{"formula": "Ba2SrPbHf4O12", "sg": "I4/mmm, No. 139", "case": "-0.8% uniaxial strain along [100]", "xc": "HSE06@PBE", "computed band gap [eV]": 5.34}
{"formula": "SrPbTi2O6", "sg": "Pmm2, No. 25", "case": "-2.25% biaxial strain in the (010) plane", "xc": "GLLB-SC", "computed band gap [eV]": 3.47, "experiment": "Pb0.5Sr0.5TiO3 (alloy): optical gap = 3.55 eV (film)"}
{"formula": "ordered Si0.5Ge0.25Sn0.25", "sg": "P3m1, No. 156", "case": "+2% biaxial strain in the (0001) plane", "xc": "r2SCANh", "computed band gap [eV]": 0.00}
{"formula": "ordered In0.75Sc0.25N", "sg": "P-43m, No. 215", "xc": "r²SCAN", "computed band gap [eV]": 1.32}
{"formula": "InGa3Al2As6", "sg": "P3m1, No. 156", "xc": "PBEsol", "computed band gap [eV]": 0.28}
{"formula": "h-BN", "sg": "P6_3/mmc, No. 194", "case": "-1% uniaxial strain along [1-100]", "xc": "revPBE", "computed band gap [eV]": 3.61, "experiment": "unstrained BN (hexagonal (α-BN), P63/mmc): band gap = 6.0 eV (approximate)"}
{"formula": "Zn3InScO6", "sg": "R3m, No. 160", "xc": "mBJ", "computed band gap [eV]": 3.01}
{"formula": "Cs2Ge2Cl3Br3", "sg": "P-4m2, No. 115", "case": "on the lattice of Cs2Sn2Cl3Br3", "xc": "HSE06", "computed band gap [eV]": 2.13}
{"formula": "Cd4SnSiO8", "sg": "F-43m, No. 216", "xc": "PBE", "computed band gap [eV]": 0.43}
{"formula": "Li3Ag3Sn2", "sg": "R3m, No. 160", "case": "+1% uniaxial strain along [1-100]", "xc": "PBE", "computed band gap [eV]": 0.00}
{"formula": "TaHfC2", "sg": "C2/m, No. 12", "xc": "revPBE+SOC", "computed band gap [eV]": 0.00}
{"formula": "Ta2O5", "sg": "Cmmm, No. 65", "case": "-1% biaxial strain in the (100) plane", "xc": "HSE06@PBE", "computed band gap [eV]": 3.97, "experiment": "unstrained Ta2O5 (phase not stated): band gap = 4.2 eV (300 K)"}
{"formula": "ZrO2", "sg": "P42/nmc", "xc": "GW (G0W0@LDA)", "computed band gap [eV]": 5.78, "experiment": "band gap = 5.8 eV (tetragonal)"}
{"formula": "ZrNbN2", "sg": "I4_1/amd, No. 141", "xc": "PBE", "computed band gap [eV]": 0.00}
{"formula": "CdTe5", "sg": "Pmna", "case": "+0.5% uniaxial strain along [010]", "xc": "r2SCAN+D3(BJ)-ATM", "computed band gap [eV]": 0.00}
{"formula": "K2PtH4", "sg": "I4/mmm, No. 139", "xc": "HSE06@PBE", "computed band gap [eV]": 3.82}
{"formula": "WGeV", "sg": "I4mm", "xc": "PW91", "computed band gap [eV]": 0.00}
{"formula": "GaB2N2P", "sg": "Cm, No. 8", "case": "at 15 GPa", "xc": "rev-vdW-DF2", "computed band gap [eV]": 0.88}
{"formula": "AlNO4", "sg": "I-4", "xc": "GW (G0W0@PBE)", "computed band gap [eV]": 8.90}
{"formula": "GeSb2S4", "sg": "R3m, No. 160", "xc": "r²SCAN", "computed band gap [eV]": 0.20}
{"formula": "AgLiS", "sg": "Cmcm, No. 63", "case": "-2% biaxial strain in the (010) plane", "xc": "HSE06@PBE", "computed band gap [eV]": 2.13}
{"formula": "ordered Mg0.25Zn0.75O", "sg": "Cm, No. 8", "case": "-4.5% biaxial strain in the (100) plane", "xc": "r²SCAN", "computed band gap [eV]": 1.61, "experiment": "Mg0.25Zn0.75O (alloy, wurtzite, P63mc): band gap = 3.8 eV (film, 300 K, optical absorption)"}
{"formula": "layered LiNbO2", "case": "-3.6% uniaxial strain along [0001]", "xc": "PBEsol", "computed band gap [eV]": 1.60}
{"formula": "ordered Ba0.5Sr0.5H2", "sg": "P4/mmm, No. 123", "xc": "HSE06@PBE", "computed band gap [eV]": 1.57}